Calculated properties

[DFT (LDA)] In4Bi3Sb in I4mm: atomic volume = 28.3 Å³/atom
[DFT-PBEsol] InGaO3 in #54: atomic volume = 12.2 Å³/atom; vs measured: InGaO3 (P63/mmc): volume 11.42 Å³/atom (diffraction)